DFT results

* Ta7B2C6 (10-13) surface (P-3m1, no. 164): r2SCAN work function Φ 3.68 eV
* BiSBr (P-3m1, no. 164): rev-vdW-DF2 V/N 29.8 Å^3/atom [expt.: BiSBr (Pnma): volume = 26.00 Å³/atom (diffraction)]
* Sc4V7C9 (Cm, no. 8): r2SCAN density ρ 4.88 g/cm^3, E_hull (compound itself excluded from the hull) 94 meV atom⁻¹, E_coh 6.43 eV atom⁻¹, DOS at the Fermi level 0.48 per eV per atom
* Ta6Au7C4 (R3m, no. 160): r2SCAN modulus of rigidity (G) 82 GPa, tensile modulus 216 GPa
* Y2Ge5 (112) surface (Immm, no. 71): r2SCAN specific surface energy 0.93 J/m²
* Na8GdGa4AlGe6O24(BH4)2 (P-4, no. 81): r2SCAN density ρ 3.23 g/cm^3, E_hull (compound itself excluded from the hull) 107 meV atom⁻¹, E_coh 4.54 eV atom⁻¹
* K2Zr3N4Te (P4/nmm, no. 129): r2SCAN modulus of rigidity (G) 32 GPa, tensile modulus 84 GPa
* Hf2SnO6 (P42/mnm, no. 136): HSE06 calculated E_g^dir 4.71 eV, density ρ 8.49 g/cm^3, E_hull (compound itself excluded from the hull) 42 meV atom⁻¹
* Ca3Sn2O7 (Amm2), (142) surface: r2SCAN specific surface energy 1.22 J/m²
* Li5TiP3 (Imm2): HSE06 E_form -0.87 eV atom⁻¹
* GaTaW8Se6S12 (P63/mmc, no. 194): r2SCAN+rVV10 E_form -0.80 eV atom⁻¹
* ZnTi5Nb6O26 (P2/m, no. 10): HSE06 calculated band gap E_g 3.78 eV
* V4Mo3Tc (Pmmm, no. 47): r2SCAN E_form -0.04 eV atom⁻¹
* YMoSbO6 (P-421m, no. 113): r2SCAN+U+rVV10 B_0 66 GPa
* Cu8Ir4Te7I8 (P3m1): r2SCAN E_form -0.15 eV atom⁻¹
* V2WCr (Fm-3m): r2SCAN modulus of rigidity (G) 91 GPa, tensile modulus 231 GPa
* NiZn6Al6Ge4P12 (I-43m, no. 217): r2SCAN E_form -0.26 eV atom⁻¹
* Cu23HgAs7PoS32 (Cm, no. 8): r2SCANh density ρ 4.77 g/cm^3
* Co2Sn13 (P-1), (001) surface, no spin: r2SCAN specific surface energy 0.45 J/m²
* Li4CaO (I4/mmm, no. 139): r2SCAN V/N 18.5 Å^3/atom
* Rh4Pd2Be5 (I4mm, no. 107): r2SCAN B_0 212 GPa
* K2Mo2O7 (010) surface (C2/m, no. 12): r2SCAN specific surface energy 0.19 J/m²
* Li7O3F (P-3m1, no. 164): r2SCAN calculated E_g^dir 5.72 eV
* Cs3Pt6Ge4Si2 (Fmmm, no. 69): r2SCAN E_form -0.53 eV atom⁻¹
* Ba4Ag2As2SeS (P-3m1, no. 164): HSE06 calculated E_g^dir 1.28 eV
* Na2CdGeS4 (I-4, no. 82): r2SCAN+rVV10 V/N 24.2 Å^3/atom
* Ti5Ru4 (P-3m1): r2SCAN E_form -0.71 eV atom⁻¹
* FeSi (Pm-3m, no. 221), dilute As solute: r2SCAN E_sol(As_Si) 2.12 eV, solution energy of As on the Si site at saturation 2.25 eV, misfit volume of substitutional arsenic on the silicon sublattice 5.7 Å^3
* MgHfF6 (R-3, no. 148): r2SCAN modulus of rigidity (G) 25 GPa, tensile modulus 43 GPa
* CdZn2MnN16H32Cl8 (P2/m, no. 10): r2SCAN+rVV10 (remark: the magnetic order is undecided) net magnetization 0.08 μ_B/atom
* Sr2CaF6 (P-3m1, no. 164): HSE06 calculated band gap E_g 9.02 eV
* LiSrYMg3N4 (C2/m, no. 12): r2SCAN calculated band gap E_g 2.14 eV